{"formula": "InGa3O6", "sg": "Cm", "xc": "r²SCAN+rVV10", "computed E_gap [eV]": 2.34, "observed": "In0.5Ga1.5O3 (alloy, monoclinic beta-Ga2O3 type (dominant), C2/m): band gap 4.55 eV (film)"}
{"formula": "Bi2Pt2O7", "sg": "Fd-3m", "xc": "hybrid DFT (HSE06)", "computed E_gap [eV]": 2.09}